Computed values

r2SCAN gives Co<sub>3</sub>GaSn<sub>5</sub> in C2/m, No. 12 a calculated band-gap energy of 0.00 eV.

PBEsol gives TiCoBi in F-43m, No. 216 a calculated band-gap energy of 0.94 eV.

HSE06 predicts that ordered ZnSe<sub>0.25</sub>S<sub>0.75</sub> in I-42m, No. 121 has a calculated band-gap energy of 3.09 eV.

r2SCAN gives In<sub>2</sub>Ga<sub>4</sub>O<sub>9</sub> in P-1, No. 2 a calculated band-gap energy of 2.49 eV.

r2SCAN+U predicts that Li<sub>2</sub>Mo(PO<sub>4</sub>)<sub>2</sub> in P-3, No. 147 has a calculated band-gap energy of 1.66 eV.

r2SCAN+rVV10 gives LiHg2GaS4 in I-4 a calculated band-gap energy of 1.52 eV.

HSE06 predicts that CdAlAsSe in R3m, No. 160 has a calculated band-gap energy of 1.95 eV.

r2SCAN predicts that Pd5TmAs in No. 123 (remark: 4f levels left out) has a calculated band-gap energy of 0.00 eV.

PBEsol predicts that Fe3SnC in Pm-3m has a calculated band-gap energy of 0.00 eV.

HSE06 predicts that Sr<sub>2</sub>CaF<sub>6</sub> in I4/mmm, No. 139 has a calculated band-gap energy of 9.06 eV.

HSE06 gives YCuSeS in P3m1, No. 156 a calculated band-gap energy of 2.20 eV.

HSE06 predicts that LiCdBO<sub>3</sub> in P-1, No. 2 has a calculated band-gap energy of 4.26 eV.

HSE06 gives Tl<sub>2</sub>S<sub>3</sub> in Cmc2<sub>1</sub>, No. 36 a calculated band-gap energy of 1.27 eV.

HSE06 gives TaVO<sub>5</sub> in Pnma, No. 62 a calculated band-gap energy of 3.55 eV.

r2SCAN gives TiCoSi in Pnma, No. 62 (NSP calculation) a calculated band-gap energy of 0.00 eV.

r2SCAN+U predicts that Ti3GeO8 in C222 has a calculated band-gap energy of 2.94 eV.

HSE06 predicts that chalcopyrite MgSiP<sub>2</sub> has a calculated band-gap energy of 2.00 eV. Measurements on it find a band gap of 2.34 eV (chalcopyrite, UV-vis-NIR transmittance).

HSE06 gives KLi<sub>2</sub>YI<sub>6</sub> in R3, No. 146 a calculated band-gap energy of 4.33 eV.

HSE06 predicts that ZrSnO4 in P2/c has a calculated band-gap energy of 5.30 eV.

HSE06 gives Ga2Te2Se in Imm2 a calculated band-gap energy of 1.90 eV. Measurements on Ga2Te2Se (defect zincblende, vacancies without long-range order, F-43m) find a band gap of 1.27 eV (optical transmission and reflectance).

HSE06 gives V<sub>2</sub>O<sub>3</sub>(SO<sub>4</sub>)<sub>2</sub> in C2/c, No. 15 a calculated band-gap energy of 3.63 eV.

HSE06 predicts that ScInSe<sub>2</sub> in R-3m, No. 166 has a calculated band-gap energy of 0.48 eV.

r2SCAN predicts that Ba4Ir2O9 in P63/mmc has a calculated band-gap energy of 0.00 eV.

PBEsol predicts that Sc<sub>6</sub>FeAs<sub>2</sub> in P-62m, No. 189 has a calculated band-gap energy of 0.00 eV.

r2SCAN predicts that YHfNi in P4/nmm, No. 129 has a calculated band-gap energy of 0.00 eV.

r2SCAN predicts that Ba2Cu6P5 in I4/mmm has a calculated band-gap energy of 0.00 eV.

HSE06 gives Al<sub>2</sub>CS in I-42d, No. 122 a calculated band-gap energy of 2.51 eV.

HSE06 gives Li2Mo3S4 in P1 a calculated band-gap energy of 2.13 eV.

r2SCAN gives cubic CdF<sub>2</sub> a calculated band-gap energy of 3.79 eV. In the lab, CdF2 (Fm-3m) shows a band gap of 8.0 eV (cubic fluorite).

r2SCAN predicts that Zn<sub>2</sub>TeO<sub>5</sub> in C2/c, No. 15 has a calculated band-gap energy of 1.88 eV.

HSE06 gives Li<sub>2</sub>CaSiO<sub>4</sub> in I-42m, No. 121 a calculated band-gap energy of 7.22 eV.

r2SCAN gives MgZr<sub>4</sub>Co<sub>2</sub>In<sub>4</sub> in P2/m, No. 10 a calculated band-gap energy of 0.00 eV.